| compound | symmetry | lab value | theory | average volume per atom [Å3/atom] |
|---|---|---|---|---|
| MgCdPtO4 | Cc | - | DFT-r2SCAN | 12 |
| Ba₈AcZn₃Ta₆O₂₇ | P-31m | - | DFT-r2SCAN | 14 |
| Mg₁₁As₄Se₅ | R-3m | - | DFT-r2SCAN | 21 |
| BiMnSbS4 | P21 | - | r2SCAN+rVV10 | 24 |
| Sr₂PtO₃ | Pmm2 | - | r2SCAN+rVV10 | 15 |
| Na2CuSbSe4 | I-42m | - | r2SCAN+rVV10 | 28 |
| Na2Ba3Sr3Ca2B6N12 | P-1 | - | DFT-HSE06 | 15 |
| Mg3S3Cl4 | Cm | - | DFT-r2SCAN | 23 |
| K₂HgO₂ | I4/mmm | volume 21.47 Å³/atom (diffraction) | r2SCAN+D4 | 21 |
| LaCuTe₂ | Pnma | - | r2SCAN+rVV10 | 28 |
| CsLi17Nb18O36 | P-3m1 | - | DFT-r2SCAN | 10 |
| LiSr₃YMg₇N₈ | P3m1 | - | DFT-r2SCAN | 14 |
| Zr₁₀Ir₃Bi₃O₂ | P-62m | - | DFT-PBEsol | 18 |
| Mg5RhPd5Pb | P4/nmm | - | DFT-r2SCAN | 16 |
| SrIn₂O₄ | Fd-3m | SrIn2O4 (Pnma): volume 13.10 Å³/atom (diffraction) | DFT-r2SCAN | 15 |
| TiTa₂Si₂B₄ | Immm | - | DFT-r2SCAN | 11 |